crystal & space group & case & theory & remark & result & lab value \\
\hline
Na₄PNI₂ & P3m1 & - & PBE+D3 & - & density of states within about 0.2 eV of the Fermi energy 0.215 states/eV per atom & - \\
zinc-blende MgTe & - & - & PBE & - & G_VRH 12.50 GPa; Hill-averaged Young's modulus 33.41 GPa; elastic tensor component C11 44.36 GPa; elastic tensor component C12 28.97 GPa; elastic tensor component C44 17.30 GPa & - \\
MgSn5O6 & P4mm & -0.75% biaxial strain in the (001) plane & CHGNet 0.3.0+D3(BJ) (machine-learned potential) & - & average volume per atom 16.5 Å3/atom & - \\
SrPbNd₄O₈ & Amm2 & - & MACE-MPA-0 (machine-learned potential) & without LO-TO splitting & highest-frequency Γ mode without LO–TO splitting 518 cm⁻¹ & - \\
ZrSn₃S₈ & R3̄m & - & r2SCAN+D3(BJ)-ATM & without LO-TO splitting & highest-frequency Γ mode without LO–TO splitting 337 cm⁻¹ & - \\
ThGa & Cmcm & using the ThAl cell parameters & r2SCAN & - & density of states within about 0.2 eV of the Fermi energy 0.889 states/eV per atom; avg. Fermi velocity vF 3.660 10⁵ m/s; G_VRH 43.43 GPa; Hill-averaged Young's modulus 107.3 GPa; polycrystalline Poisson's ratio ν (Hill average) 0.235; vL (polycrystal) 3.670 km/s & - \\
SnTiTe₄ & P3̄m1 & pressure: 1.5 GPa & rev-vdW-DF2 & - & volumetric strain -4.121 % & - \\
ordered CdS₀.₅Te₀.₅ & P3m1 & - & PBEsol & - & calculated density 5.450 g/cc; average distance from each atom to its closest neighbor 2.614 Å; unit-cell parameter a 4.349 Å; lattice parameter c 21.46 Å; mean distance between the cadmium site and the 4 closest atoms 2.676 Å & - \\
ordered W₀.₅Mo₀.₅ & Cmme & - & LDA & - & average volume per atom 15.3 Å3/atom & - \\
PbGe₂C₃ & P3m1 & - & PBE & - & compression modulus 126 GPa & - \\
Pd₂Ge & P6₃/mmc & - & PBE & - & calculated density 10.31 g/cc; average distance from each atom to its closest neighbor 2.611 Å; unit-cell parameter a 4.317 Å; lattice parameter c 5.697 Å; mean radius of the first coordination shell around the palladium site 2.822 Å & Pd2Ge (Fe2P type, P-62m): density = 10.69 g/cm³ (X-ray density) \\
Ga₂AlP₃ & P3m1 & biaxial ε∥ = +1%, (0001) plane & PBE & without LO-TO splitting & highest-frequency Γ mode without LO–TO splitting 431 cm⁻¹ & - \\
IrCo₂Si₆ & P3̄m1 & - & PBEsol & - & average volume per atom 13.4 Å3/atom & - \\
Fe₂NiPtB₄ & Pm & biaxial ε∥ = -3%, (001) plane & SevenNet-l3i5 (machine-learned potential) & - & average volume per atom 8.8 Å3/atom & - \\
BaCoPtAs₂ & I4̄m2 & using the BaCoNiAs₂ cell parameters & PW91 & doubtful & net magnetic moment μ 0.23 Bohr magnetons per atom & - \\
matlockite-type SrFCl & P4/nmm & -1.5% [100] uniaxial strain & PET-MAD-S 1.6 (machine-learned potential) & - & average volume per atom 19.8 Å3/atom & unstrained SrFCl (P4/nmm): volume = 19.74 Å³/atom (diffraction) \\
NaAuClI & Pmm2 & - & PBE+D3(BJ) & - & average volume per atom 26.5 Å3/atom & - \\
Li₃N & P6/mmm & +1% biaxial (0001) strain at constant perpendicular cell length & PET-OMAD-S+D3(BJ) (machine-learned potential) & without LO-TO splitting & highest-frequency Γ mode without LO–TO splitting 758 cm⁻¹ & - \\
Ta₆ZrC₇ & Immm & - & r2SCAN & - & average volume per atom 11.3 Å3/atom & - \\
K₂PdC₂ & P3̄m1 & uniaxially strained by +2.4% along [0001], zero transverse strain & PET-MAD-S 1.6 (machine-learned potential) & - & strain energy per atom 9.597 meV per atom; uniaxial stress σ (positive in tension) 5.268 GPa & - \\
HfSiO4 & F-43m & -1% biaxial strain in the (001) plane & SevenNet-l3i5 (machine-learned potential) & - & average volume per atom 23.3 Å3/atom & unstrained HfSiO4 (I41/amd): volume = 10.73 Å³/atom (diffraction) \\
Co₇Ge₂Si₂ & P3m1 & biaxial ε∥ = -1%, (101̄0) plane & LDA & - & density of states within about 0.4 eV of the Fermi energy 1.059 states/eV per atom; spin polarization ratio near the Fermi energy -13.17 %; largest on-site spin moment 0.550 Bohr magnetons; strain energy per atom 2.298 meV per atom; direction-averaged in-plane stress σip (positive for tension) -3.083 GPa & - \\
rutile TiO₂ & - & - & PBE & - & calculated minimum direct energy gap 1.860 eV & smallest direct gap = 3.2 eV (rutile) \\
Ag₂S & Cmcm & initialized in the P21/c phase & r2SCAN & - & relative energy E_rel (reference: Cmcm structure) 0.23 meV per atom & - \\
Al₃B₃N₅As & P3m1 & - & SCAN & doubtful: the cells may differ in a second way, such as a distortion that only some of them made, so their differences needn't come from the stated change & density of states within about 0.4 eV of the Fermi energy 0.091 states/eV per atom & - \\
cubic CeO₂ & - & +2% [110] uniaxial strain & r2SCAN & - & min. optical phonon freq. at Γ (imag. as negative) 258.2 cm⁻¹ & - \\
ordered Sc₀.₅In₀.₂₅Al₀.₂₅N & Cm & pressure: 10 GPa & PBEsol0 & - & calculated energy band gap 3.12 eV & - \\
Li₂Ag₃In₃ & Cm & biaxial ε∥ = +1.5%, (001) plane & PBEsol & doubtful: the k-mesh, or the interpolation on it, may be too coarse & density of states within about 0.2 eV of the Fermi energy 0.309 states/eV per atom & - \\
WMoSe4 & P-6m2 & +2.4% biaxial strain in the (0001) plane, other dimensions held & PBE+D3(BJ) & - & calculated minimum direct energy gap 1.108 eV & unstrained WMoSe4 (alloy, P63/mmc): smallest direct gap = 1.6 eV (80 K, reflectance) \\
TaNbO₅ & I4mm & - & PBE & - & average volume per atom 19.0 Å3/atom & - \\
ScTiN₂ & P4/mmm & - & PBEsol & - & density of states within about 0.2 eV of the Fermi energy 0.287 states/eV per atom; avg. Fermi velocity vF 6.619 10⁵ m/s & - \\
Na2Ag3Cl5 & C2/m & -1% biaxial strain in the (100) plane & PBEsol & - & strain energy per atom 0.591 meV per atom; direction-averaged in-plane stress σip (positive for tension) -0.457 GPa & - \\